DFT results

Sc3ZnO (P63/m) by HSE06 -> calculated bandgap energy 0.00 eV
GeO₂ (No. 46), uniaxial [100] strain of +2%, laterally clamped by PBEsol -> lowest zone-center optical phonon frequency (negative if imaginary) 78.80 cm^-1, average high-frequency dielectric constant 2.465, directionally averaged long-wavelength refractive index 1.570 [measured: unstrained GeO2 (P42/mnm): electronic permittivity = 4.4 (along c); unstrained GeO2 (amorphous): refractive index = 1.607 (at 589 nm)]
Li₂CdI₄ (No. 12) by PBEsol -> transverse elastic wave velocity in the polycrystal 1.133 km/s, Debye characteristic temperature from elastic data 118.3 K
Sn5Se3Te2 (C2/m) by LDA -> calculated bandgap energy 0.00 eV
Ba3Mg2Cu2Bi4 (P-3m1) by WC (remark: without LO-TO splitting) -> highest Γ-point phonon frequency 236 cm^-1
Nb₄Cu (No. 69) by PET-OMat-S (machine-learned potential) -> enthalpy of formation 0.04 eV atom⁻¹
Ba2AuP (Fm-3m), -0.75% biaxial strain in the (111) plane by PBEsol+D3 -> calculated smallest direct gap 0.710 eV
W₂RhC (No. 194) by LDA -> electronic DOS in a window of about ±0.2 eV centered on the Fermi energy 0.579 states/eV per atom
MoRuIrO₆ (No. 156), (0001) in-plane biaxial strain of -1% by PBEsol+U -> calculated bandgap energy 0.00 eV
double perovskite Ba₂ScTaO₆ by PBEsol -> enthalpy of formation -3.30 eV atom⁻¹
Sr₂B₂S₅ (No. 1) by r2SCAN -> cell length a 5.658 Å, b lattice parameter 6.087 Å, lattice parameter c 7.964 Å, D_calc 2.573 g/cm3, mean nearest-neighbor separation 2.069 Å
CaRh3InGe (P-6m2) by PBEsol -> lowest zone-center optical phonon frequency (negative if imaginary) -30.80 cm^-1
CaSnP₂ (No. 122) by r2SCAN -> calculated bandgap energy 1.63 eV
PtRuNi₂Si₂ (No. 99) by r2SCAN -> V/N 12.3 Å^3/atom
Zr₂N (No. 136) by WC -> V/N 15.7 Å^3/atom
TaVWRu (No. 99), -3% strain applied along the [110] axis by rVV10 -> electronic DOS in a window of about ±0.2 eV centered on the Fermi energy 0.538 states/eV per atom, average Fermi velocity 3.195 10⁵ m/s, strain energy per atom 11.51 meV atom⁻¹, uniaxial stress σ (positive in tension) -7.692 GPa
K₃Ta₂SbO₉ (No. 164) by r2SCAN -> m_e* 0.90 m₀
Ag3NiAl4 (P4/mmm) by r²SCAN+rVV10 -> calculated bandgap energy 0.00 eV
n = 2 Ruddlesden–Popper Sr₃Ti₂O₇, (001) in-plane biaxial strain of -1.6% by r²SCAN+D3(BJ)-ATM -> V/N 12.5 Å^3/atom [measured: unstrained Sr3Ti2O7 (I4/mmm): volume = 12.92 Å³/atom (diffraction)]
MgSiAs₂ (No. 33) by r²SCAN-L -> enthalpy of formation -0.38 eV atom⁻¹
LaSiAl (P63/mmc), on the lattice of LaGaAl by PBEsol (remark: doubtful) -> electronic DOS in a window of about ±0.2 eV centered on the Fermi energy 0.306 states/eV per atom, Drude plasma energy ħω_p along the c axis 1.831 eV [measured: unstrained LaSiAl (I41md): plasma energy = 1.49 eV (single crystal, 295 K, infrared reflectivity)]
KLaIn2I6 (R3) by r2SCAN -> V/N 48.8 Å^3/atom
TaAu (P21/m), on the lattice of VAu by optB88-vdW -> average Fermi velocity 5.239 10⁵ m/s
PbHfO₃ (No. 46) by HSE06 -> calculated bandgap energy 3.29 eV [measured: PbHfO3 (perovskite, Pbam): band gap = 3.4 eV (optical measurement)]
LaBiAl₂O₆ (No. 146) by HSE06 -> enthalpy of formation -2.76 eV atom⁻¹
PbTa₂O₆ (No. 123) by PBEsol (remark: doubtful) -> m_e* 0.43 m₀
Pt₃Mg (No. 65) by r2SCAN -> resistivity ρ at 300 K 7.0 μΩ cm
GeSe₂ (No. 20), keeping the SiSe₂ lattice by DD-r²SCANH -> calculated bandgap energy 2.38 eV [measured: unstrained GeSe2 (amorphous): optical gap = 2.1 eV (298 K)]
Ta₃Nb₄ (No. 139), (110) in-plane biaxial strain of -0.75% by optB86b-vdW -> electronic DOS in a window of about ±0.2 eV centered on the Fermi energy 1.510 states/eV per atom
GaAl₃SbAs₃ (No. 156) by HISS+SOC -> calculated bandgap energy 0.81 eV
Sn₂PtSe₃S₃ (No. 1) by r2SCAN (remark: doubtful: it includes the strain energy of another functional's geometry) -> enthalpy of formation -0.49 eV atom⁻¹
L10 IrMn, [110], [001] shear strain component = +3.6% by mBEEF -> magnetic moment per atom 0.00 μB/atom